Simulation summary

orthorhombic Cu2GeSe3 in Imm2, -1% biaxial strain in the (001) plane by DFT (r2SCAN) → lattice parameter a 3.947 Å, length of lattice vector b 11.61 Å, c-axis length 5.607 Å, mass per unit volume 5.645 g/cc, average nearest-neighbor distance ⟨d_NN⟩ 2.380 Å, shortest Ge–X distance (X in the first shell) 2.369 Å; vs experimental value: Cu2GeSe3 (Imm2): a = 5.589, c = 5.485 Å (298 K, on the paper's own axes); unstrained Cu2GeSe3 (Imm2): density 5.65 g/cm³
xenotime-type lutetium orthoarsenate, pressure: 6 GPa by DFT (r2SCAN) (remark: doubtful: two programs disagree under PBEsol) → lattice parameter a 6.857 Å, c-axis length 6.187 Å, average nearest-neighbor distance ⟨d_NN⟩ 1.765 Å, mean As-site bond distance (CN = 4) 1.676 Å; vs experimental value: LuAsO4 (I41/amd) at ambient pressure: a = 6.949, c = 6.227 Å (diffraction)
zinc tungsten oxide (ZnWO4) in P2/c, monoclinic, uniaxially strained by +2% along [010] by hybrid DFT (HSE06) → lattice parameter a 4.679 Å, length of lattice vector b 5.865 Å, c-axis length 4.881 Å, mass per unit volume 7.768 g/cc, average nearest-neighbor distance ⟨d_NN⟩ 1.861 Å, shortest O–X distance (X in the first shell) 1.779 Å; vs experimental value: ZnWO4 (P2/c): a = 4.698, b = 5.722, c = 4.928 Å (powder XRD, on the paper's own axes); unstrained ZnWO4 (P2/c): density 7.8 g/cm³ (experimental density)
CsKPdO2 in C2/m, monoclinic by DFT-PBEsol → lattice parameter a 9.741 Å, length of lattice vector b 6.115 Å, c-axis length 6.369 Å, mass per unit volume 5.739 g/cc, average nearest-neighbor distance ⟨d_NN⟩ 2.374 Å, lattice angle β of the conventional cell 108.7 °
beta-gallium monosulfide in P63/mmc, hexagonal, uniaxially strained by +1.5% along [0001] by r2SCAN+D3(BJ) → lattice parameter a 3.574 Å, c-axis length 15.72 Å, mass per unit volume 3.888 g/cc, average nearest-neighbor distance ⟨d_NN⟩ 2.326 Å, shortest Ga–X distance (X in the first shell) 2.326 Å, longest Ga–neighbour distance in the first coordination sphere 2.440 Å; vs experimental value: unstrained GaS (P63/mmc): a = 3.587, c = 15.492 Å (quoted experimental value), density 3.86 g/cm³ (298 K)
Co2PtNiAlSi in I212121, orthorhombic, -1% biaxial strain parallel to (100) by DFT (r2SCAN) → lattice parameter a 5.463 Å, length of lattice vector b 5.421 Å, c-axis length 10.70 Å, mass per unit volume 8.941 g/cc, average nearest-neighbor distance ⟨d_NN⟩ 2.306 Å, shortest Al–X distance (X in the first shell) 2.333 Å
Rb2AuAgSe2 in C2/m by DFT (r2SCAN) → lattice parameter a 15.59 Å, length of lattice vector b 5.026 Å, c-axis length 5.538 Å, mass per unit volume 4.852 g/cc, average nearest-neighbor distance ⟨d_NN⟩ 2.792 Å, lattice angle β of the conventional cell 90.62 °
SnGe5S2Te4 in Cm, monoclinic, uniaxially strained by +2% along [100] by DFT (r2SCAN) → lattice parameter a 19.32 Å, length of lattice vector b 4.100 Å, c-axis length 8.800 Å, mass per unit volume 5.363 g/cc, average nearest-neighbor distance ⟨d_NN⟩ 2.683 Å, shortest Te–X distance (X in the first shell) 2.760 Å
Sc2AlN3 in C2/m by hybrid DFT (HSE06) → lattice parameter a 10.22 Å, length of lattice vector b 3.088 Å, c-axis length 8.690 Å, mass per unit volume 4.250 g/cc, average nearest-neighbor distance ⟨d_NN⟩ 2.109 Å, lattice angle β of the conventional cell 115.1 °
ZrTiGe2O8 in Immm, at 5 GPa by hybrid DFT (HSE06) → lattice parameter a 5.917 Å, length of lattice vector b 6.376 Å, c-axis length 6.502 Å, mass per unit volume 5.582 g/cc, average nearest-neighbor distance ⟨d_NN⟩ 1.907 Å, shortest O–X distance (X in the first shell) 1.883 Å
In3YSb2Te6 in Cm, monoclinic by hybrid DFT (HSE06) → lattice parameter a 7.578 Å, length of lattice vector b 13.13 Å, c-axis length 8.690 Å, mass per unit volume 5.795 g/cc, average nearest-neighbor distance ⟨d_NN⟩ 3.067 Å, lattice angle β of the conventional cell 107.0 °
MgCdZn2S4 in P-42m, tetragonal, -2% biaxial strain parallel to (001) by hybrid DFT (HSE06) → lattice parameter a 5.464 Å, c-axis length 5.782 Å, mass per unit volume 3.807 g/cc, average nearest-neighbor distance ⟨d_NN⟩ 2.384 Å, shortest Cd–X distance (X in the first shell) 2.514 Å, longest Cd–neighbour distance in the first coordination sphere 2.514 Å
wurtzite indium monoarsenide in P63mc, hexagonal, -1.5% biaxial strain parallel to (0001) by DFT (r2SCAN) → lattice parameter a 4.247 Å, c-axis length 7.140 Å, mass per unit volume 5.651 g/cc, average nearest-neighbor distance ⟨d_NN⟩ 2.620 Å, shortest In–X distance (X in the first shell) 2.620 Å, longest In–neighbour distance in the first coordination sphere 2.646 Å; vs experimental value: unstrained InAs (F-43m): density 5.67 g/cm³; unstrained InAs (wurtzite, P63mc): a = 4.274 Å
Mg2CdSc6In3 in C2/m, monoclinic by DFT (r2SCAN) → lattice parameter a 10.67 Å, length of lattice vector b 6.487 Å, c-axis length 7.767 Å, mass per unit volume 4.806 g/cc, average nearest-neighbor distance ⟨d_NN⟩ 3.104 Å, lattice angle β of the conventional cell 94.67 °
rutile germanium oxide, uniaxially strained by -2% along [001] by DFT (r2SCAN) → lattice parameter a 4.444 Å, c-axis length 2.821 Å, mass per unit volume 6.238 g/cc, average nearest-neighbor distance ⟨d_NN⟩ 1.864 Å, shortest O–X distance (X in the first shell) 1.864 Å, longest O–neighbour distance in the first coordination sphere 1.923 Å; vs experimental value: unstrained GeO2 (rutile, P42/mnm): a = 4.39, c = 2.86 Å; unstrained GeO2 (α, tetragonal, P42/mnm): density 6.239 g/cm³ (293 K)
SnSi5 in C2/m, monoclinic by DFT (r2SCAN) → lattice parameter a 17.41 Å, length of lattice vector b 3.971 Å, c-axis length 7.951 Å, mass per unit volume 3.216 g/cc, average nearest-neighbor distance ⟨d_NN⟩ 2.388 Å, lattice angle β of the conventional cell 103.2 °
Ca4NPTe in Cmcm, orthorhombic by DFT (r2SCAN) → lattice parameter a 6.624 Å, length of lattice vector b 15.37 Å, c-axis length 6.640 Å, mass per unit volume 3.270 g/cc, average nearest-neighbor distance ⟨d_NN⟩ 2.582 Å, mean interatomic distance between tellurium and its 9 nearest neighbouring atoms 3.266 Å
AlS in P63/mmc, at 3 GPa by HSE06+D3 → lattice parameter a 3.499 Å, c-axis length 15.25 Å, mass per unit volume 2.425 g/cc, average nearest-neighbor distance ⟨d_NN⟩ 2.280 Å, shortest S–X distance (X in the first shell) 2.280 Å, longest S–neighbour distance in the first coordination sphere 2.280 Å
β-strontium carbodiimide, pressure: 2 GPa by DFT-PBEsol → lattice parameter a 3.891 Å, c-axis length 15.02 Å, mass per unit volume 3.229 g/cc, average nearest-neighbor distance ⟨d_NN⟩ 1.571 Å, shortest N–X distance (X in the first shell) 1.235 Å, longest N–neighbour distance in the first coordination sphere 1.235 Å; vs experimental value: SrCN2 (R-3m) at ambient pressure: a = 3.973, c = 15.028 Å (293 K, diffraction)
WPd3 in I4/mmm, tetragonal, pressure: 10 GPa by DFT (r2SCAN) → lattice parameter a 3.803 Å, c-axis length 7.876 Å, mass per unit volume 14.67 g/cc, average nearest-neighbor distance ⟨d_NN⟩ 2.689 Å, shortest W–X distance (X in the first shell) 2.689 Å, longest W–neighbour distance in the first coordination sphere 2.737 Å
Sc2NiAs in Amm2, orthorhombic, -1% biaxial strain parallel to (001) by DFT (r2SCAN) → lattice parameter a 3.797 Å, length of lattice vector b 3.668 Å, c-axis length 10.01 Å, mass per unit volume 5.325 g/cc, average nearest-neighbor distance ⟨d_NN⟩ 2.589 Å, shortest Sc–X distance (X in the first shell) 2.696 Å
indium orthotantalate (InTaO4) in C2/m, monoclinic, uniaxially strained by +0.75% along [010] by DFT (r2SCAN) → lattice parameter a 13.20 Å, length of lattice vector b 3.918 Å, c-axis length 6.941 Å, mass per unit volume 6.973 g/cc, average nearest-neighbor distance ⟨d_NN⟩ 1.948 Å, shortest Ta–X distance (X in the first shell) 1.813 Å
SiSn in R-3m, rhombohedral, uniaxially strained by +0.5% along [0001] by DFT (r2SCAN) → lattice parameter a 4.202 Å, c-axis length 21.30 Å, mass per unit volume 4.489 g/cc, average nearest-neighbor distance ⟨d_NN⟩ 2.557 Å, shortest Si–X distance (X in the first shell) 2.515 Å, longest Si–neighbour distance in the first coordination sphere 2.599 Å
InGaBP3 in P63mc, hexagonal, -2% biaxial strain parallel to (0001) by DFT (r2SCAN) → lattice parameter a 3.652 Å, c-axis length 19.10 Å, mass per unit volume 4.339 g/cc, average nearest-neighbor distance ⟨d_NN⟩ 2.199 Å, shortest Ga–X distance (X in the first shell) 2.296 Å, longest Ga–neighbour distance in the first coordination sphere 2.304 Å